First-principles data

Measurements on WMgO4 (monoclinic, P2/c) find a formation enthalpy of -1535 kJ/mol, or -2.652 eV/atom (298 K). With DFT-r2SCAN, we obtain for WMgO<sub>4</sub> in I4<sub>1</sub>/amd an E<sub>f</sub> of -2.5 eV per atom.

With r²SCAN+rVV10 shifted to the HSE06 gap, we obtain for SmAg(C₂O₄)(SO₄)·2H₂O in P2₁/c a n<sub>∞</sub> of 1.70, an ε<sub>inf</sub> of 2.90, a refractive index at a wavelength of 589 nm of 1.72, a Δn(λ → ∞) of 0.051, a birefringence at 589 nm of 0.057 and an Abbe coefficient of 48.

Calculations on GaCoSr<sub>2</sub>O<sub>5</sub> in Cmc2<sub>1</sub> with r²SCAN+U yield an electron occupation of the 3d subshell per cobalt atom of 6.9, a barycentre of the filled part of the Co 3d band referenced to the valence band edge E<sub>v</sub> of -4.27 eV, an electron occupation of the 4s subshell per gallium atom of 0.5, a barycentre of the filled part of the Ga 4s band referenced to the valence band edge E<sub>v</sub> of -5.54 eV, an electron occupation of the 4p subshell per gallium atom of 0.8 and a barycentre of the filled part of the Ga 4p band referenced to the valence band edge E<sub>v</sub> of -3.48 eV.

Experimentally, ReZnSr2O6 (I4/m) has a volume of 12.46 Å³/atom (diffraction). Calculations on ReZnSr<sub>2</sub>O<sub>6</sub> in P2<sub>1</sub>/c with DFT-r2SCAN yield an average volume per atom of 12 Å³ per atom.

Calculations on CoFe<sub>2</sub>B<sub>2</sub> in P4/mbm with DFT-r2SCAN yield a volume-normalised absorption cross-section of a small spherical particle in water over 400–700 nm of 14 μm²/μm³ and a volume-normalised absorption cross-section of a small spherical particle in water over 700–1350 nm of 5.5 μm²/μm³.

Calculations on MnCu<sub>2</sub>Se<sub>4</sub> in Imma with DFT-r2SCAN yield a site-projected magnetic moment of Mn of 3.30 μ_B.

Calculations on BaPdGaAl in R3m with DFT-r2SCAN yield an E<sub>f</sub> of -0.6 eV per atom.

With r²SCAN with spin–orbit coupling, we obtain for FeMo<sub>2</sub>Nb<sub>3</sub> in Cmmm a magnetocrystalline anisotropy constant of 0.18 MJ/m³, a magnetocrystalline energy of 0.11 meV per magnetic atom and a spin magnetisation of 0.16 T.